We ran HSE06 on Cd3Hg2S4Se (I-4m2) and found that its volume per atom is 26 Å³/atom.
We ran PET-OMAD-S (machine-learned potential) on PdAu3Ga6 (P3m1) (at 4 GPa) and found that its volume per atom is 17 Å³/atom.
We ran r²SCAN+rVV10 on Hf3Sc3Ru4Ir2 (P4/mmm) and found that its volume per atom is 17 Å³/atom.
As measured, C30H12O4 (P-1) at ambient pressure has a volume of 9.64 Å³/atom (100 K, diffraction). When C30H12O4 (P-1) (P = 4 GPa) is calculated with PET-MAD-S 1.6+D3(BJ) (machine-learned potential), the volume per atom is 8 Å³/atom.
When LiBa2RuO6 (Fm-3m) is calculated with N12, the volume per atom is 13 Å³/atom.
When TaCo6Ti5 (Cmmm) is calculated with PET-OMat-S (machine-learned potential), the volume per atom is 14 Å³/atom.
When Tl2PbF2I4 (I4/mmm) is calculated with SevenNet-l3i5 (machine-learned potential), the volume per atom is 35 Å³/atom.
When BeHg2Se2Te (P3m1) is calculated with MACE-MPA-0 (machine-learned potential), the volume per atom is 28 Å³/atom.
Measurements on C4H5N3O5 (P-1) at ambient pressure find a volume of 9.84 Å³/atom (170 K, diffraction). When C4H5N3O5 (P-1) (at 2 GPa) is calculated with PET-OMat-S+D3(BJ) (machine-learned potential), the volume per atom is 9 Å³/atom.
When LaTeSe2O (P4/nmm) is calculated with PBEsol, the volume per atom is 23 Å³/atom.
We ran rVV10 on CBrN (Pmmn) (biaxial ε∥ = -1.6%, (010) plane) and found that its volume per atom is 21 Å³/atom.
When unstrained C6H5I2N (P212121) is measured, the volume is 14.58 Å³/atom (200 K, diffraction). We ran CHGNet 0.3.0+D3(BJ) (machine-learned potential) on C6H5I2N (P2_12_12_1) (biaxial ε∥ = +1%, (010) plane) (remark: doubtful: it relaxed to a cell whose proportions differ from the given one's by over 8%) and found that its volume per atom is 14 Å³/atom.